Calculated properties

Task: estimate the r²SCAN+rVV10 result for trigonal Ta2NiS4 [P-3m1, no. 164].
Answer: maximum local magnetic moment 0.88 Bohr magnetons, net magnetization 0.00 T, magnitude of the spin polarisation of the Fermi-level density of states 0.00 % and energy of the lowest non-ferromagnetic order relative to the ferromagnetic state -8 meV per magnetic atom

Q: What does r²SCAN+U give for RbUO3 [Pm-3m]?
A: The maximum local magnetic moment is 0.94 Bohr magnetons, the net magnetization is 0.00 T and the energy of the lowest non-ferromagnetic order relative to the ferromagnetic state is -16 meV per magnetic atom.
As measured, it has an ordered moment of 0.2 μB (for U, low-temperature neutron powder diffraction).

Task: estimate the r²SCAN result for orthorhombic TbGa [Cmcm, no. 63] (remark: 4f moments left out).
Answer: maximum local magnetic moment 0.09 Bohr magnetons, net magnetization 0.06 T, magnitude of the spin polarisation of the Fermi-level density of states 38 % and energy of the lowest non-ferromagnetic order relative to the ferromagnetic state 9 meV per magnetic atom
In the lab, it shows a saturation moment per atom of 4.5 μB (CrB type).

Q: What does r²SCAN+rVV10 give for monoclinic Pd5Pt2 [C2/m, no. 12]?
A: The maximum local magnetic moment is 0.47 Bohr magnetons, the net magnetization is 0.31 T, the magnitude of the spin polarisation of the Fermi-level density of states is 38 % and the energy of the lowest non-ferromagnetic order relative to the ferromagnetic state is 4 meV per magnetic atom.

Task: estimate the r²SCAN result for triclinic Ag2CrF8 [P-1, no. 2].
Answer: maximum local magnetic moment 1.56 Bohr magnetons and net magnetization 0.15 T

Task: estimate the r²SCAN+U result for C-type iron(III) metaphosphate.
Answer: maximum local magnetic moment 4.11 Bohr magnetons, net magnetization 0.00 T and energy of the lowest non-ferromagnetic order relative to the ferromagnetic state -4 meV per magnetic atom

Q: What does r²SCAN give for Ti4Fe2As3 [Amm2]?
A: The maximum local magnetic moment is 2.36 Bohr magnetons, the net magnetization is 0.00 T, the magnitude of the spin polarisation of the Fermi-level density of states is 0.00 % and the energy of the lowest non-ferromagnetic order relative to the ferromagnetic state is -106 meV per magnetic atom.

Task: estimate the r²SCAN result for monoclinic Sr2RuNbO6 [P2_1/c, no. 14].
Answer: maximum local magnetic moment 0.63 Bohr magnetons, net magnetization 0.09 T, magnitude of the spin polarisation of the Fermi-level density of states 100 % and energy of the lowest non-ferromagnetic order relative to the ferromagnetic state 27 meV per magnetic atom